First-principles data

GGA-PBEsol predicts that aluminum orthophosphate (space group I-4) has a lattice constant a of 5.051 Å, a lattice constant c of 7.417 Å and a density of 2.140 g/cm³. Measurements on AlPO4 (berlinite (α-quartz type), P3121) find a density of 2.618 g/cm³ (298 K, X-ray diffraction).
WC predicts that ordered Mg0.5Zn0.5O (space group R-3m) ((0001) plane strained biaxially by -1%) has a calculated smallest direct gap of 2.735 eV. Measurements on Mg0.5Zn0.5O (alloy, P63mc) find a band gap of 4.5 eV (film).
GGA-PBE predicts that Co2RhNiP2 (space group P-62m) (under uniaxial strain of -1% in the [0001] direction) has a mean transverse strain of 0.365 %.
WC predicts that ordered TiW0.5Mo0.5Si2 (space group Pm) (under biaxial strain of +3% in the (001) plane, other dimensions fixed) has a density of states within about 0.2 eV of the Fermi level of 0.488 states/eV per atom.
GGA-PBEsol gives Co3Cu (space group P-6m2) a density of states within about 0.2 eV of the Fermi level of 1.015 states/eV per atom, a mean Fermi velocity of 2.785 10⁵ m/s, a spin polarisation near the Fermi level of -67.68 % and a largest spin moment on one atom of 1.642 μB.
r2SCAN+D3(BJ) predicts that TaMo3S8 (space group Imm2) ((010) plane strained biaxially by -2.25%) has a volume of 18 Å³/atom.
MACE-MPA-0+D3(BJ) (machine-learned potential) predicts that Hg3Zn3OTe5 (space group P3m1) has a lowest optical phonon at the zone centre (negative if imaginary) of -227.9 cm⁻¹.
DFT-LDA gives Mn2Cu3Ni3 (space group P-4m2) a largest spin moment on one atom of 3.321 μB.
PET-MAD-S 1.6 (machine-learned potential) predicts that LiLa2TaO6 (space group P21/c) (+1% biaxial strain in the (001) plane) has an energy relative to the unstrained cell of 1.302 meV/atom and a mean in-plane stress, positive in tension of 1.555 GPa.
r²SCAN predicts that IrPt2NiSi4 (space group Pm) (remark: doubtful: it includes the strain energy of another functional's geometry) has a formation energy of -0.7 eV/atom.
rVV10 gives diarsenic trisulfide (space group C2/m) a calculated smallest direct gap of 0.983 eV. Experiment gives As2S3 (phase not stated) a smallest direct gap of 2.9 eV (single crystal, optical absorption and reflectivity).
GGA-PBE gives a sheet of SnPbF8 (remark: doubtful) an electron affinity of 7.8 eV.